{"formula": "hexagonal InGaO3", "lab value": "volume 11.42 Å³/atom (diffraction)", "xc": "MACE-MPA-0 (machine-learned potential)", "average volume per atom [Å3/atom]": 12.0}
{"formula": "intermetallic NiCuAl4", "sg": "P3m1", "xc": "DFT-PBEsol", "average volume per atom [Å3/atom]": 13.9}
{"formula": "titanium tungsten nickel silicide (TiWNi2Si2)", "sg": "P21/m", "case": "pressure: 2.5 GPa", "xc": "PET-OMat-S (machine-learned potential)", "average volume per atom [Å3/atom]": 12.8}
{"formula": "intermetallic Sr3Al2Sn4", "sg": "C2/m", "xc": "DFT-PBEsol", "average volume per atom [Å3/atom]": 28.6}
{"formula": "intermetallic W3Ta2MoAl2", "sg": "Pm", "xc": "DFT-PBEsol", "average volume per atom [Å3/atom]": 15.7}
{"formula": "PdSiS", "sg": "Pca21", "xc": "PET-MAD-S 1.6 (machine-learned potential)", "average volume per atom [Å3/atom]": 16.6}
{"formula": "ZnIn3AsSe4", "sg": "P1", "case": "ordered, space group P1, 39% unlike pairs", "xc": "DFT (r2SCAN)", "average volume per atom [Å3/atom]": 28.0}
{"formula": "Pd2Ge", "sg": "I4/mmm", "xc": "MS2", "average volume per atom [Å3/atom]": 16.2}
{"formula": "intermetallic TiCo4Pt3", "sg": "I4/mmm", "case": "pressure: 9 GPa", "xc": "DFT (r2SCAN)", "remark": "doubtful", "average volume per atom [Å3/atom]": 12.8}
{"formula": "A15 iron", "sg": "Pm-3n", "lab value": "Fe (Im-3m): volume 11.78 Å³/atom (298 K, diffraction)", "xc": "PET-OMat-S (machine-learned potential)", "average volume per atom [Å3/atom]": 11.6}
{"formula": "titanium niobium carbide (Ti2Nb2C3)", "sg": "R-3m", "xc": "DFT (r2SCAN)", "average volume per atom [Å3/atom]": 11.9}
{"formula": "intermetallic Sc3RhCo2", "sg": "I4/mmm", "case": "pressure: 3 GPa", "xc": "MACE-MPA-0 (machine-learned potential)", "average volume per atom [Å3/atom]": 15.5}